Simulation summary

Calculations on PtSe2 [P-3m1] with r2SCAN+rVV10, harmonic (remark: without LO-TO splitting) yield a top optical phonon of 227 cm-1. With LAK, we obtain for LiV3O8 [P21/m] (remark: without LO-TO splitting) a top optical phonon of 1062 cm-1. With vdW-DF2, we obtain for S3SnZr [Pnma, #62] (remark: without LO-TO splitting) a top optical phonon of 308 cm-1. Measurements on it find a highest zone-centre phonon of 331.5 cm⁻¹ (single crystal, 5 K, Raman). Calculations on AgGaTe2 (silver gallium ditelluride) [I-42d, #122] with r2SCAN+rVV10, harmonic (remark: without LO-TO splitting) yield a top optical phonon of 205 cm-1. Calculations on 1T-vanadium(IV) selenide with r2SCAN+rVV10, harmonic (remark: without LO-TO splitting) yield a top optical phonon of 315 cm-1. Calculations on wulfenite (lead molybdenum oxide) [I41/a, #88] with PET-MAD, harmonic, on a structure that the potential relaxed and DFT didn't (remark: without LO-TO splitting) yield a top optical phonon of 848 cm-1. In experiments on it, the highest zone-centre phonon is 876 cm⁻¹ (tetragonal wulfenite, powder, Raman spectroscopy). Calculations on tetragonal potassium acid fluoride with RPBE (remark: without LO-TO splitting) yield a top optical phonon of 1322 cm-1. Experimentally, it has a highest zone-centre phonon of 1450 cm⁻¹ (infrared absorption between 90 and 293 K). Calculations on spinel ZnFe2O4 [Fd-3m] with PBE+D3 (remark: without LO-TO splitting) yield a top optical phonon of 603 cm-1. In the lab, it shows a highest zone-centre phonon of 647 cm⁻¹ (spinel, 300 K, Raman spectroscopy). With r2SCAN0, we obtain for tetragonal sodium tetrathiophosphate [P-421c, #114] (remark: without LO-TO splitting) a top optical phonon of 586 cm-1. Experiment gives it a highest zone-centre phonon of 570 cm⁻¹ (powder, 100 K, Raman). With rev-vdW-DF2, we obtain for cubic spinel cadmium dichromium tetraoxide (remark: without LO-TO splitting) a top optical phonon of 657 cm-1. Measurements on CdCr2O4 (Fd-3m) find a highest zone-centre phonon of 647 cm⁻¹ (cubic spinel, single crystal, 290 K, Raman scattering). With BLYP, we obtain for ZnMn2O4 [I41/amd] (remark: without LO-TO splitting) a top optical phonon of 626 cm-1. Measurements on it find a highest zone-centre phonon of 679 cm⁻¹ (tetragonal spinel, ceramic, 300 K, micro-Raman scattering). With hybrid DFT (HSE06), we obtain for layered LiCoO2 [R-3m] (remark: without LO-TO splitting) a top optical phonon of 632 cm-1. When it is measured, the highest zone-centre phonon is 594 cm⁻¹ (powder, Raman mapping). Calculations on AlSb (aluminium antimonide) [F-43m, #216] with r2SCAN+rVV10 (remark: without LO-TO splitting) yield a top optical phonon of 317 cm-1. In the lab, it shows a highest zone-centre phonon of 319 cm⁻¹ (infrared reststrahlen reflectivity). With SCAN, we obtain for zinc-blende CuCl [F-43m] (remark: without LO-TO splitting) a top optical phonon of 151 cm-1. In experiments on it, the highest zone-centre phonon is 173 cm⁻¹ (single crystal, 80 K, Raman). Calculations on scheelite-type calcium molybdenum oxide with BEEF-vdW (remark: without LO-TO splitting) yield a top optical phonon of 854 cm-1. In the lab, it shows a highest zone-centre phonon of 877 cm⁻¹ (Raman spectroscopy). With revPBE+D3, we obtain for gurimite (barium orthovanadate) (remark: without LO-TO splitting) a top optical phonon of 847 cm-1. Calculations on AgAuTe4 [P2/c, #13] with SCAN (remark: without LO-TO splitting) yield a top optical phonon of 176 cm-1. In the lab, AgAuTe4 (P2/c) shows a highest zone-centre phonon of 158 cm⁻¹ (300 K, polarized Raman). With r2SCAN+D3, we obtain for wurtzite beryllium monoxide (remark: without LO-TO splitting) a top optical phonon of 905 cm-1. When it is measured, the highest zone-centre phonon is 1097 cm⁻¹ (bromellite, Raman). With MS2, we obtain for ZB gallium monoarsenide (remark: without LO-TO splitting) a top optical phonon of 268 cm-1. Measurements on it find a highest zone-centre phonon of 268.2 cm⁻¹ (far-infrared ellipsometry). With BLYP, we obtain for diamond cubic elemental silicon [Fd-3m, #227] (remark: without LO-TO splitting) a top optical phonon of 490 cm-1. In the lab, it shows a highest zone-centre phonon of 520 cm⁻¹ (Raman scattering). With MS2, we obtain for chalcopyrite cadmium silicon diphosphide (remark: without LO-TO splitting) a top optical phonon of 501 cm-1. With DFT (LDA), we obtain for calcite-type iron(III) borate (remark: without LO-TO splitting) a top optical phonon of 1239 cm-1. Calculations on ε-FeSi [P213] with revTPSS (remark: without LO-TO splitting) yield a top optical phonon of 490 cm-1. Measurements on it find a highest zone-centre phonon of 454 cm⁻¹ (cubic B20, single crystal, 4 K, far-infrared reflectivity). With r2SCAN0, we obtain for HgTe [F-43m] (remark: without LO-TO splitting) a top optical phonon of 105 cm-1. Measurements on HgTe (zinc blende, F-43m) find a highest zone-centre phonon of 116 cm⁻¹ (film, 1.5 K, resonant Raman scattering).